- ordered SnS0.5Te0.5 in P4/mmm, at a pressure of 1 GPa: DFT-PBE volume 28.7 Å³ per atom
- YSc3AlN5 in Cm, -1% biaxial strain parallel to (010): SCAN calculated band gap 0.76 eV
- TbN in Fm-3m: DFT-r2SCAN volume 14.7 Å³ per atom [lab value: volume = 15.01 Å³/atom (diffraction)]
- Sc3GaAl2N6 in Amm2: PET-OMat-S+D3(BJ) (machine-learned potential) (remark: without LO-TO splitting) top optical phonon 809 cm⁻¹
- Ge2Si in C2/m: GFN1-xTB (tight binding) volume 23.5 Å³ per atom
- Ta2W3CN4 in P3m1: DFT-PBE density of states within about 0.2 eV of the Fermi level 0.417 states/eV per atom
- MgSr2TeO6 in P4/mmm: r2SCAN+D4 energy of formation -2.41 eV per atom
- PbI2, sheet, -1% biaxial strain in its plane: PBE+D3(BJ) ionization potential 6.33 eV
- ordered InP0.375As0.625 in R3m: DFT-PBEsol volume 27.2 Å³ per atom
- NbP in P-6m2: revPBE density of states within about 0.2 eV of the Fermi level 0.276 states/eV per atom, mean Fermi velocity 2.992 10⁵ m/s
- Ge5Si2C3 in R3m, +2.4% shear deformation between [0001] and [11-20]: DFT-r2SCAN calculated band gap 0.00 eV
- wurtzite CuI: SevenNet-l3i5 (machine-learned potential) bulk modulus 41 GPa [lab value: CuI (F-43m): bulk modulus = 36.6 GPa (powder, high-pressure neutron diffraction)]